In experiments on bulk PtGe2 (Pnnm), the band gap is 0 eV (metallic, no gap). According to HSEsol, the (110) PtGe2 surface (space group Pnnm, #58) (d_slab = 4.2 Å) has a theoretical energy band gap of 0.00 eV. At the HISS level, the (101) Pt5PdZn4 surface (space group P4/mmm, #123) (d_slab = 11.1 Å) shows a theoretical energy band gap of 0.00 eV. At the HSE06 level, a (001) film of ScSe2 (about 10 Å thick, with Te for the outermost Se) shows a theoretical energy band gap of 1.13 eV. Experimentally, bulk CdSnO3 (Pnma) has a band gap of 3.0 eV (powder). At the HSE06 level, the (100) CdSnO3 surface (space group Pnma, #62) (d_slab = 11.2 Å) shows a theoretical energy band gap of 2.46 eV. At the HSE06 level, the (100) Ti2Ag3 surface (space group P4/nmm, #129) (d_slab = 6.7 Å) shows a theoretical energy band gap of 0.00 eV. In experiments on bulk TaB2 (P6/mmm), the band gap is 0 eV (metallic, no gap). According to HSE06, the (100) TaB2 surface (space group I41/amd, #141) (d_slab = 9.5 Å) has a theoretical energy band gap of 0.00 eV. At the BEEF-vdW level, the (001) Ti5Se4 surface (space group I4/m, #87) (d_slab = 5.1 Å) shows a theoretical energy band gap of 0.00 eV. At the rev-vdW-DF2 level, the (010) La2WN4 surface (space group Fddd, #70) (d_slab = 13.3 Å) shows a theoretical energy band gap of 1.02 eV. According to HSE06, the (10-10) Au2In6Sn surface (space group P-3m1, #164) (d_slab = 8.0 Å) has a theoretical energy band gap of 0.00 eV. According to HISS, the (10-11) surface of HfV6Ge6 (space group P6/mmm) (7.8 Å film) has a theoretical energy band gap of 0.00 eV. In experiments on MgTa2O6 (P42/mnm), the optical gap is 4.28 eV (at an unstated temperature, from the absorption edge in transmission, on a single crystal). According to WC, MgTa2O6 (space group C2/m, #12) has a theoretical energy band gap of 4.45 eV. According to LDA, the (100) YFe2GeP surface (space group I4mm, #107) (d_slab = 3.9 Å) has a theoretical energy band gap of 0.00 eV.